DFT results

wurtzite SiC, -2.25% biaxial strain in the (10-10) plane, other dimensions held by PET-OMat-S+D3(BJ) (machine-learned potential) (remark: without LO-TO splitting) => top zone-centre optical mode 883 cm⁻¹; vs experiment: unstrained SiC (3-layer polytype, F-43m): highest zone-centre phonon = 795 cm⁻¹ (Raman)
B2 ZnY [No. 221], +3% uniaxial strain along [001], other dimensions held by DFT (r2SCAN) (remark: without LO-TO splitting) => top zone-centre optical mode 140 cm⁻¹
TaMoCN [No. 123] by DFT (PBEsol) (remark: without LO-TO splitting) => top zone-centre optical mode 570 cm⁻¹
CdCl2-type CdBr2 [No. 166], -1.2% biaxial strain in the (0001) plane by rev-vdW-DF2 (remark: without LO-TO splitting) => top zone-centre optical mode 164 cm⁻¹